DFT results

YAH (yttrium monoaluminate) by PBE0 => calculated band gap 6.10 eV
CsSnI3 [Pnma] by rev-vdW-DF2 (remark: it relaxed far from the starting structure) => volume 45.8 Å³/atom; vs measured: volume = 43.59 Å³/atom (300 K, diffraction)
rock-salt MgS [Fm-3m] by DFT-r2SCAN (remark: without LO-TO splitting) => top optical phonon 236 cm-1; vs measured: highest zone-centre phonon = 240 cm⁻¹ (infrared spectroscopy)
Sc$_{2}$Al [P6$_{3}$/mmc] by AM05 => net moment 0.00 μB/atom
neodymium gallium oxide [Pnma] by HSE06+D3 (remark: without LO-TO splitting) => top optical phonon 730 cm-1
Heusler Ru$_{2}$MnGa by DFT (LDA) => spin moment of Mn 2.36 μB
Cs$_{2}$Ag$_{2}$TiS$_{4}$ [P4$_{2}$/mcm], at the r2SCAN+rVV10 geometry by G0W0 from PBE => calculated least direct gap 3.33 eV
PrScO3 [Pnma] by DFT-PBEsol => lattice constant a 5.778 Å, lattice constant b 8.001 Å, lattice constant c 5.579 Å; vs measured: a = 5.78, b = 8.025, c = 5.608 Å (diffraction, on the paper's own axes)
wolframite-type magnesium wolframate by optB86b-vdW => bulk modulus 142 GPa; vs measured: bulk modulus = 160 GPa (wolframite, powder, high-pressure x-ray diffraction)
Mn$_{3}$Al$_{2}$Si$_{3}$O$_{12}$ [Ia$\bar{3}$d] by LAK => isotropic shear modulus 95.8 GPa, isotropic Young's modulus 244 GPa, isotropic Poisson's ratio 0.271, elastic constant C11 308 GPa, elastic constant C12 112 GPa, elastic constant C13 112 GPa; vs measured: shear modulus = 96.3 GPa (spessartite, garnet, single crystal, 298 K, 95 mol% spessartite), Poisson's ratio = 0.274 (garnet, single crystal, 298 K, Hill average of single-crystal constants, resonance), C11 = 309.5 GPa (spessartite, garnet, single crystal, 298 K, 95 mol% spessartite), C12 = 113.5 GPa (spessartite, garnet, single crystal, 298 K, 95 mol% spessartite)
ilmenite cobalt titanium trioxide by revPBE+D3 (remark: D3 may have made this false) => spin moment of Co 2.43 μB; vs measured: ordered moment = 3.08 μB (ilmenite, for Co, 1.5 K, neutron powder diffraction)
rutile FeF2 [P42/mnm] by DFT-r2SCAN => lattice constant a 4.653 Å, lattice constant c 3.327 Å; vs measured: a = 4.67, c = 3.3 Å (rutile type)
orthorhombic disilver sulfate by revPBE+D3 => lattice constant a 5.652 Å, lattice constant b 10.896 Å, lattice constant c 12.710 Å; vs measured: a = 5.796, b = 10.224, c = 12.667 Å (diffraction, on the paper's own axes)
wadeite-type potassium tetrasilicate by DFT-HSE06 => calculated band gap 6.61 eV
delafossite copper(I) chromite by DFT-PBE => highest phonon at Γ with LO-TO splitting 696 cm⁻¹
rhodochrosite (manganous carbonate) [R$\bar{3}$c] by LAK => energy of formation -1.83 eV/atom; vs measured: formation enthalpy = -894.1 kJ/mol (rhodochrosite, 298.15 K)